Calculated properties

When BaSrLa2Se6 [#8] is calculated with optB88-vdW (remark: doubtful), the harmonic mean of the directional hole effective masses is 1.089 m₀.
When ScZn3GaSe6 [#160] is calculated with r²SCAN (remark: doubtful: the result may have an error that comes from the set-up or the analysis), the Se-site bond distance averaged over the first neighbor shell is 2.575 Å.
We ran SevenNet-0 (machine-learned potential) on CaPdF6 [#225] and found that its lowest optical phonon frequency at Γ (imaginary shown as negative) is -74.95 1/cm.
We ran PBEsol on MnP-type NiSi [Pnma] and found that its atomic volume is 11.8 Å^3/atom. Measurements on NiSi (Pnma) find a volume of 12.09 Å³/atom (diffraction).
We ran SOGGA on LiBO2 [I-42d] and found that its static relative permittivity is 7.7.
We ran r²SCAN on CrPdNi4 [#216] (remark: not the ground state) and found that its lattice constant a is 6.618 Å, its density is 9.009 g/cm3, its mean distance to the closest neighbouring atom is 2.468 Å and its Ni–neighbour distance averaged over the 6 closest atoms is 2.340 Å.
When Ca3HgF8 [#221] is calculated with PET-MAD-S 1.6 (machine-learned potential), the atomic volume is 13.7 Å^3/atom.
We ran PET-OMat-S (machine-learned potential) on MgCdSn2SbAs3 [#8] and found that its Hill shear modulus is 19.54 GPa, its Hill Young's modulus E_H is 50.75 GPa, its Poisson's ratio from the Hill-averaged bulk and shear moduli is 0.298, its polycrystalline longitudinal sound velocity is 3.733 km/s, its polycrystalline shear wave velocity is 2.001 km/s and its Debye temperature (elastic) is 212.6 K.
When Ac4AsPH4Br2 [#12] is calculated with PBEsol (remark: doubtful), the harmonic mean of the directional hole effective masses is 0.375 m₀.
We ran HSE06 on LaO2 [#12] and found that its calculated bandgap is 5.53 eV.
When AuCNS [R3m] is calculated with B1WC, the calculated bandgap is 2.20 eV.
We ran r²SCAN on AgPd3AuSn [#1] and found that its density is 12.40 g/cm3, its mean distance to the closest neighbouring atom is 2.799 Å, its lattice constant a is 4.872 Å, its b lattice parameter is 4.903 Å, its unit-cell edge length c is 5.400 Å and its Ag–neighbour distance averaged over the 12 closest atoms is 2.867 Å.